First-principles data

r2SCAN+D3(BJ)-ATM predicts that La3O4At [P4/mmm] has a m_e* of 1.54 m_0. HSE06+D3(BJ) gives SrKTlO2 [C2/m, #12] a m_e* of 0.60 m_0. MGGAC predicts that RbOsF6 [R-3m, #166] (remark: doubtful) has a m_e* of 6.74 m_0. r²SCAN gives Mg2Zn2STe3 [Cm, #8] a m_e* of 0.21 m_0. AK13 predicts that Ba3Hf2ZrO9 [Cmmm, #65] has a m_e* of 0.61 m_0. LDA gives Sr3Ga2O6 [I4/mmm, #139] a m_e* of 0.37 m_0. r²SCAN predicts that BeCdSi2As4 [I-4, #82] has a m_e* of 0.26 m_0. SOGGA11 predicts that Sr2AuP [Fm-3m, #225] has a m_e* of 0.16 m_0. r²SCAN gives BeHgMgTe3 [Imm2, #44] a m_e* of 0.14 m_0. GGA-PBEsol predicts that Na6B2AsP3 [R3, #146] has a m_e* of 0.54 m_0. HSE predicts that CdPb4S2Se3 [Imm2, #44] has a m_e* of 0.69 m_0. MVS predicts that Ca2PtO4 [Imma, #74] has a m_e* of 1.11 m_0. BEEF-vdW predicts that La2MoWN6 [Pm, #6] (remark: doubtful: this method may have relaxed the cell to another structure than the given one) has a m_e* of 0.41 m_0. r²SCAN gives Mg3HgO4 [P-43m, #215] a m_e* of 0.26 m_0. LDA predicts that K2Sn2PSb [P3m1, #156] has a m_e* of 0.30 m_0. r²SCAN predicts that GaAl4P2As3 [Imm2] (remark: doubtful) has a m_e* of 0.38 m_0. GGA-PBEsol gives InGaAlP3 [Cm] (remark: doubtful) a m_e* of 0.35 m_0. LDA gives BeHgGe2P4 [I-4, #82] a m_e* of 0.27 m_0. HSE gives CuAu-ordered InCuS2 [P-4m2] a m_e* of 0.15 m_0. Experimentally, InCuS2 (I-42d) has an electron mass of 0.16 m_e. SOGGA gives Hg3MgZn3Se7 [P1, #1] (remark: doubtful: the gap is so narrow that the bands may be inverted) a m_e* of 0.03 m_0. TPSS gives Al5PBi2Sb2 [Imm2, #44] a m_e* of 0.09 m_0. HSE06+D3(BJ) gives Sn2TeSe4S2 [C2, #5] a m_e* of 0.40 m_0. r2SCAN+D3(BJ) gives In3GaTe2Se2 [Cm, #8] a m_e* of 0.15 m_0. optB86b-vdW predicts that Ca2LaTaO6 [P21/c, #14] has a m_e* of 1.20 m_0. r²SCAN gives Cs2Na2SeIBr [I4mm, #107] a m_e* of 0.37 m_0. GGA-PBEsol predicts that SrSbO2Cl [Cmcm, #63] has a m_e* of 0.69 m_0. rVV10 gives YIrH6 [R-3m] (remark: doubtful) a m_e* of 0.69 m_0. GGA-PBEsol gives Ca4SeSF4 [Cmmm] a m_e* of 0.60 m_0. EV93 predicts that In3Al2P2As3 [R3m, #160] has a m_e* of 0.10 m_0. LDA gives Ga2AlAsSe2S [Cm] a m_e* of 0.12 m_0. HSE06+D3(BJ) gives GeAlSbSe [P3m1, #156] a m_e* of 0.34 m_0. r2SCAN+SOC predicts that Tl2PdF3Br [Amm2] has a m_e* of 0.91 m_0.